{"formula": "kesterite Cu2ZnGeS4", "case": "Si incorporated on the Ge sublattice, 1 in 4", "lab value": "undoped Cu2ZnGeS4 (I-4): band gap = 2.25 eV (single crystal, spectroscopic ellipsometry at room temperature)", "xc": "LC-ωPBE", "calculated max. energy gap near EF [eV]": 7.003, "calculated energy gap between occupied and unoccupied states [eV]": 7.003}
{"formula": "LiO", "sg": "C2/m, No. 12", "case": "Na incorporated on the Li sublattice, 1 in 24", "lab value": "undoped LiO (P63/mmc): optical gap = 3.0 eV (powder, 295 K, UV/Vis diffuse reflectance)", "xc": "HSE06", "calculated max. energy gap near EF [eV]": 5.044, "calculated energy gap between occupied and unoccupied states [eV]": 5.044}
{"formula": "ScAgSnS4", "sg": "Imma", "case": "Se substituting for S (next to 1 Ag, 1 Sc and 2 Sn), 1 in 16", "xc": "r2SCAN0", "calculated max. energy gap near EF [eV]": 1.746, "calculated energy gap between occupied and unoccupied states [eV]": 1.746}
{"formula": "ordered GaTe0.375Se0.375S0.25", "sg": "Cm, No. 8", "case": "neutral missing Ga atom (site 8 of 8), 32-atom cell", "xc": "HSE06+D3(BJ)", "calculated max. energy gap near EF [eV]": 1.131, "calculated energy gap between occupied and unoccupied states [eV]": 0.000}
{"formula": "ordered Ga0.125Al0.875P0.375As0.625", "sg": "Pm, No. 6", "xc": "HSE06", "calculated max. energy gap near EF [eV]": 2.090, "calculated energy gap between occupied and unoccupied states [eV]": 2.090}
{"formula": "In3TiGa5Sb9", "sg": "Cc", "case": "far pair", "xc": "HSE06", "calculated max. energy gap near EF [eV]": 1.069, "calculated energy gap between occupied and unoccupied states [eV]": 1.069, "net magnetic moment of the simulation cell (spin only) [μ_B]": 2, "maximum atom-resolved spin moment [μ_B]": 0.979, "defect–defect interaction energy (negative if attractive) [eV]": 0.003}
{"formula": "Sr2SnF8", "sg": "C2/m, No. 12", "case": "Ge incorporated on the Sn sublattice, 1 in 4", "xc": "HSE06", "calculated max. energy gap near EF [eV]": 6.981, "calculated energy gap between occupied and unoccupied states [eV]": 6.981}
{"formula": "KZn4P3", "sg": "R-3m, No. 166", "xc": "CAM-B3LYP", "calculated max. energy gap near EF [eV]": 3.807, "calculated energy gap between occupied and unoccupied states [eV]": 3.807}
{"formula": "Al3P2As", "sg": "P21, No. 4", "case": "Si incorporated on the P sublattice (site 2 of 2), 1 in 16", "xc": "HSE06", "calculated max. energy gap near EF [eV]": 2.155, "calculated energy gap between occupied and unoccupied states [eV]": 0.000}
{"formula": "wurtzite ZnO", "sg": "P63mc, No. 186", "case": "As incorporated on the Zn sublattice, 1 in 24", "lab value": "undoped ZnO (wurtzite, P63mc): band gap = 3.2 eV", "xc": "LDA", "calculated max. energy gap near EF [eV]": 0.823, "calculated energy gap between occupied and unoccupied states [eV]": 0.000}
{"formula": "SrIn2P2", "sg": "R-3m", "case": "Sn substituting for P, 1 in 14", "xc": "r2SCAN+D3(BJ)-ATM", "calculated max. energy gap near EF [eV]": 0.308, "calculated energy gap between occupied and unoccupied states [eV]": 0.000}
{"formula": "SrH4O2Cl2", "sg": "C2/c, No. 15", "xc": "HSE06+D3(BJ)", "calculated max. energy gap near EF [eV]": 6.698, "calculated energy gap between occupied and unoccupied states [eV]": 6.698}
{"formula": "BaBiO3", "sg": "R3, No. 146", "xc": "r²SCAN", "calculated max. energy gap near EF [eV]": 1.998, "calculated energy gap between occupied and unoccupied states [eV]": 1.998}
{"formula": "thortveitite-type Sc2Ge2O7", "sg": "C2/m", "xc": "PBEsol", "calculated max. energy gap near EF [eV]": 4.311, "calculated energy gap between occupied and unoccupied states [eV]": 4.311}
{"formula": "YHBr2", "sg": "R3m", "case": "neutral H vacancy, 28-atom cell", "xc": "HSE06+D3(BJ)", "calculated max. energy gap near EF [eV]": 2.597, "calculated energy gap between occupied and unoccupied states [eV]": 1.446, "net magnetic moment of the simulation cell (spin only) [μ_B]": 1, "maximum atom-resolved spin moment [μ_B]": 0.077}
{"formula": "GaAl3As4", "sg": "R3m", "lab value": "Ga0.25Al0.75As (alloy, F-43m): band gap = 2.0 eV (300 K, indirect, Schottky barrier photoresponse)", "xc": "HSE03", "calculated max. energy gap near EF [eV]": 1.756, "calculated energy gap between occupied and unoccupied states [eV]": 1.756}
{"formula": "GaS", "sg": "R-3m, No. 166", "case": "W incorporated on the Ga sublattice, 1 in 14", "lab value": "GaS (3-layer polytype, R-3m): band gap = 2.55 eV (film, room-temperature photoluminescence)", "xc": "HSE06+D3(BJ)", "remark": "doubtful", "calculated max. energy gap near EF [eV]": 0.879}
{"formula": "ordered Sn0.5Ge0.5Te", "sg": "Cm, No. 8", "case": "neutral missing Te atom (site 6 of 8), 48-atom cell", "xc": "PBE0-1/3+SOC", "remark": "doubtful: the k-mesh, or the interpolation on it, may be too coarse", "calculated max. energy gap near EF [eV]": 0.853, "calculated energy gap between occupied and unoccupied states [eV]": 0.853}
{"formula": "NaCuZrS3", "sg": "Cmcm", "case": "Ag substituting for Cu, 1 in 6", "lab value": "undoped NaCuZrS3 (Cmcm): band gap = 1.4 eV (powder, diffuse reflectance)", "xc": "HSE06", "calculated max. energy gap near EF [eV]": 1.508, "calculated energy gap between occupied and unoccupied states [eV]": 1.508}
{"formula": "SiC", "sg": "P3m1, No. 156", "case": "Ge incorporated on the C sublattice (site 1 of 5), 1 in 35", "lab value": "undoped SiC (6H): band gap = 3.02 eV (below 5 K)", "xc": "PBEsol", "calculated max. energy gap near EF [eV]": 1.317, "calculated energy gap between occupied and unoccupied states [eV]": 1.317}
{"formula": "ilmenite CdSnO3", "sg": "R-3, No. 148", "lab value": "band gap = 3.07 eV (ilmenite)", "xc": "M06-SX", "calculated max. energy gap near EF [eV]": 3.240, "calculated energy gap between occupied and unoccupied states [eV]": 3.240}
{"formula": "SnPt2S2Se4", "sg": "Cm", "xc": "HSE06+D3(BJ)", "calculated max. energy gap near EF [eV]": 1.090, "calculated energy gap between occupied and unoccupied states [eV]": 1.090}
{"formula": "M-type YTaO4", "case": "Ga incorporated on the Ta sublattice, 1 in 4", "lab value": "undoped YTaO4 (C2/c): optical gap = 5.0 eV (single crystal, absorption edge from Tauc plots of polarized transmittance)", "xc": "MS1", "calculated max. energy gap near EF [eV]": 3.720, "calculated energy gap between occupied and unoccupied states [eV]": 0.742}
{"formula": "ordered InTe0.5Se0.375S0.125", "sg": "P3m1, No. 156", "case": "Br incorporated on the Te sublattice (site 1 of 4), 1 in 12", "xc": "HSE06+D3(BJ)", "calculated max. energy gap near EF [eV]": 0.595, "calculated energy gap between occupied and unoccupied states [eV]": 0.000}